DFT results

We ran HSE06+BSE on 10H-SiC in P3m1 (uniaxial strain ε = -0.5% along [0001]) and found that its refractive index at 589 nm with excitons is 2.637. As measured, unstrained SiC (hexagonal (moissanite), P63mc) has a refractive index of 2.65 (single crystal).
When VAlO4 in C2/m is calculated with HSE12 (remark: doubtful), the mean electron effective mass is 2.74 m_e.
We ran HSE06 on Ag2K2SeTe in P-6m2 and found that its calculated smallest direct gap is 0.719 eV and its hole mass (harmonic mean over directions) is 0.218 m_e.
We ran r2SCAN+D3(BJ) on Pd2AgSn2 in P-3m1 and found that its volume is 19.3 Å³/atom.
When SbF3 in Ama2 (at 1.5 GPa) is calculated with G0W0+BSE (remark: doubtful: the step to a band edge, which was taken from another method's bands, may not hold here), the energy of the lowest bright exciton is 5.990 eV.
We ran PBEsol on Sn2CdBeP4 in I-4 and found that its lowest optical phonon at the zone centre (negative if imaginary) is 76.07 cm⁻¹.
We ran PET-OMat-S (machine-learned potential) on SnCo3Ge2 in P6/mmm and found that its bulk modulus is 146 GPa.
When 4Hb-TaS2 (biaxially strained by +1% in the (0001) plane) is calculated with optB86b-vdW, the volume is 19.3 Å³/atom. In the lab, unstrained TaS2 (Fmm2) shows a volume of 35.06 Å³/atom (diffraction).